HSE06 gives gallium orthoniobate [C2/m, monoclinic] (+0.75% uniaxial deformation along [100]) a volume per atom of 12.4 Å³ per atom. As measured, unstrained GaNbO4 (C2) has a volume of 12.59 Å³/atom (diffraction).
r²SCAN gives AsPbRh₂ [Pmc2₁, orthorhombic] (with the lattice vectors of Rh₂GeAs) a ⟨dNN⟩ of 2.388 Å and an average distance from the Pb site to its 6 nearest neighbors of 2.568 Å.